We ran r2SCAN+rVV10 on the calcium palladium sulfide CaPd3S4 (space group Pm-3n) and found that its theoretical HOMO-LUMO gap is 0.000 eV.
When Al2TeSe4 (space group I4/m) is calculated with PBEsol, the harmonic average of the effective mass of holes over crystal directions is 0.870 m_0, the GH is 22.00 GPa, the Young's modulus E in the Hill approximation is 50.59 GPa, the elastic constant C11 is 51.63 GPa, the elastic constant C12 is -4.24 GPa and the elastic constant C13 is 12.31 GPa.
When the neutral strontium vacancy (VSr) (site 1 of 3) in strontium calcium iron oxide Sr3CaFe4O12 (space group Amm2) (40-atom host supercell, chemical potentials taken from the elemental phases) is calculated with PBEsol, the ΔEf is 7.93 eV.
When the palladium cobalt nickel germanide PdCo2NiGe2 (space group P3m1) is calculated with PBEsol (remark: without LO-TO splitting), the top zone-centre optical mode is 295 cm^-1.
When a (111) slab of intermetallic Mn3Rh (space group Pm-3m) (film 4.1 angstroms in thickness) is calculated with HSE06, the theoretical E_gap is 0.00 eV.
We ran HSE06 on Cs2Sr4BiSbO10 (space group C2/m) and found that its theoretical E_gap is 3.17 eV.
When Cl substituting for O (site 2 of 4) in TeSO4 (space group Cc) (1 in 16) is calculated with MS0, the total spin moment ms of the cell is 1 μ_B and the maximum site-projected spin moment is 0.351 μ_B.
We ran PBEsol on selenium-site tellurium (TeSe) (site 1 of 3) in chromium selenide Cr7Se8 (space group C2/m) (1 in every 16 substituted) and found that its energy of substitution is 0.67 eV.
When a (010) slab of La2Mn2CGe2 (space group C2/m) (film 10.2 angstroms in thickness) is calculated with HISS, the net magnetization is 1.12 Bohr magnetons per atom.
We ran PBEsol on copper-site nickel (NiCu) in intermetallic AgCuIn4 (space group Cccm) (1 in every 6 substituted) (remark: doubtful) and found that its D(E) averaged from about 0.4 eV below to about 0.4 eV above EF is 0.361 states/eV per atom.
When the zirconium nickel phosphide Zr2NiP2 (space group P63/mmc) is calculated with r2SCAN, the cell length a is 3.753 angstrom, the lattice constant c is 13.16 angstrom, the volumetric mass density is 6.271 g/cm3, the mean nearest-neighbor separation is 2.431 angstrom and the minimum nearest-neighbour distance is 2.167 angstrom. In experiments on it, a = 3.772, c = 12.886 Å (hexagonal Zr2NiP2 type, 300 K, powder XRD).
When the titanium tantalum germanide TiTa2Ge6 (space group C222) is calculated with PBEsol, the ΔEf is -0.40 eV atom⁻¹.
When a neutral O vacancy (site 3 of 6) in CsP2H3O6 (space group P-1) (24-atom cell, from the pure elements) is calculated with HSE06, the ΔEf is 4.18 eV.
We ran r2SCAN on Ta substituting for Y (16-fold site) in YNi3 (space group C2/m) (1 in 9) and found that its D(E) averaged from about 0.4 eV below to about 0.4 eV above EF is 0.832 states/eV per atom, its spin polarization near the Fermi level is -27.83 % and its maximum site-projected spin moment is 0.336 μ_B.
When C substituting for N in LiCa2NSe (space group P4/mmm) (1 in 8) is calculated with GAM, the total spin moment ms of the cell is 1 μ_B and the maximum site-projected spin moment is 0.399 μ_B.
When intermetallic Mg2Sc2Pd5Pt7 (space group I-42m) is calculated with LDA, the D(E) averaged from about 0.4 eV below to about 0.4 eV above EF is 0.806 states/eV per atom.